Measurements on unstrained C (diamond, Fd-3m) find a highest zone-centre phonon of 1332 cm⁻¹ (single crystal, Raman). carbon (Fd-3m, cubic) (ε_biax = -0.5% in the (001) plane) was studied in r2SCAN meta-GGA (remark: without LO-TO splitting), where its highest optical phonon frequency at Γ equals 1337 cm-1.
In2Ga2SeTe3 (Fmm2) (+3% biaxial strain in the (100) plane) was studied in MACE-MPA-0 (machine-learned potential), where its V/N equals 32 Å³ per atom.
Ir3Ni5Ge2Si6 (Pm) (+2% biaxial strain in the (001) plane, other dimensions held) was studied in GGA-PBE, where its density of electronic states g(E) within roughly 0.4 eV on either side of the Fermi level equals 0.324 states/eV per atom, its strain energy equals 12.69 meV atom⁻¹ and its mean biaxial stress (tension positive) equals 7.162 GPa.
Within PET-OMat-S (machine-learned potential), the sodium tantalum niobium oxide Na2TaNbO6 (Pmm2, orthorhombic) (at a pressure of 12 GPa) is found to have a V/N of 12 Å³ per atom.
Within rVV10, MoSnS3Se (P3m1) is found to have a lowest optical phonon frequency at Γ (imaginary shown as negative) of 26.32 cm-1.
Within GGA-PBEsol, GaAlP2 (P-4m2) is found to have a shear modulus (VRH average) of 49.17 GPa, a Young's modulus E in the Hill approximation of 123.8 GPa, a C11 of 160.7 GPa, a C12 of 33.39 GPa and a C13 of 63.11 GPa.
the magnesium yttrium lutetium oxide MgYLuO4 (I4mm, tetragonal) was studied in HSE06 hybrid DFT, where its computed bandgap energy equals 4.7 eV.
Measurements on unstrained Mo6PbS8 (R-3) find a volume of 18.63 Å³/atom (diffraction). Within SevenNet-0 (machine-learned potential), Mo6PbS8 (R-3) (-3% biaxial strain in the (0001) plane) is found to have a V/N of 18 Å³ per atom.
TaSiC2 (P3m1, trigonal) (P3m1 ordering, 25% unlike pairs) was studied in GGA-PBE, where its computed bandgap energy equals 0.0 eV.
the mercury cadmium selenide HgCdSe2 (P3m1, trigonal) (shear strain of +3% between the [1-100] and [0001] directions) was studied in Stillinger-Weber (force field), where its strain energy equals 1.743 meV atom⁻¹ and its shear component of the stress tensor equals 0.666 GPa.
Sr2HfTiO6 (I4/m) was studied in MACE-MPA-0+D3(BJ) (machine-learned potential), where its lowest optical phonon frequency at Γ (imaginary shown as negative) equals -37.10 cm-1.
Within MACE-MPA-0 (machine-learned potential), CrTiN2 (P4/mmm) is found to have a shear modulus (VRH average) of 87.06 GPa, a Young's modulus E in the Hill approximation of 229.4 GPa, a C11 of 298.7 GPa, a C12 of 174.0 GPa, a C13 of 123.8 GPa and a C33 of 460.3 GPa.
When Zr (Im-3m) is measured, the volume is 23.72 Å³/atom (diffraction). Within EAM (force field), Zr (Fm-3m) is found to have a V/N of 23 Å³ per atom.
Within r2SCAN meta-GGA, CsK7Fe2O6 (C2/m) is found to have a largest local magnetic moment (spin contribution) of 3.530 μB.
Experimentally, HgO (Pnma) has a formation enthalpy of -90.8 kJ/mol (298 K). Within PBE+D4, zinc-blende mercury monoxide is found to have a ΔEf of -0.2 eV per atom.
VMoSSe3 (P3m1, trigonal) was studied in GGA-PBE, where its largest local magnetic moment (spin contribution) equals 1.251 μB.
the lanthanum scandium sulfide LaScS3 (Pnma, orthorhombic) was studied in GGA-PBEsol, where its V/N equals 22 Å³ per atom.
Within SevenNet-l3i5 (machine-learned potential), the manganese cadmium sulfide MnCd4S5 (P3m1, trigonal) is found to have a shear modulus (VRH average) of 14.18 GPa, a Young's modulus E in the Hill approximation of 39.17 GPa, a C11 of 74.03 GPa, a C12 of 48.10 GPa, a C13 of 41.04 GPa and a C33 of 86.47 GPa.
In the lab, unstrained CuCl (F-43m) shows a highest zone-centre phonon of 166 cm⁻¹ (4.2 K, inelastic neutron scattering). wurtzite copper monochloride (P63mc, hexagonal) (uniaxial ε_[1-100] = +2%, ε⊥ = 0) was studied in PBE+D3(BJ) (remark: without LO-TO splitting), where its highest optical phonon frequency at Γ equals 259 cm-1.
germanium carbide (Pm, monoclinic) was studied in GGA-PBE, where its V/N equals 13 Å³ per atom.
Within r2SCAN meta-GGA, the barium strontium titanium oxide Ba2SrTi3O9 (Amm2, orthorhombic) (-0.75% uniaxial strain parallel to [100]) is found to have a V/N of 13 Å³ per atom.
Within BLYP, the La-Sc compound La3Sc (Imm2, orthorhombic) (-2.4% uniaxial strain parallel to [010]) (remark: doubtful: the average over energy may be far from the value at the Fermi level itself, and can even change the other way) is found to have a density of electronic states g(E) within roughly 0.2 eV on either side of the Fermi level of 1.891 states/eV per atom.
Within HSE06@PBE, NaNbS2 (P63/mmc) (+3% biaxial strain in the (11-20) plane) is found to have a computed Eg^dir of 1.669 eV.
PbHgSeTe (R3m, rhombohedral) was studied in r2SCAN meta-GGA, where its density of electronic states g(E) within roughly 0.2 eV on either side of the Fermi level equals 0.222 states/eV per atom and its average Fermi velocity equals 5.466 10⁵ m/s.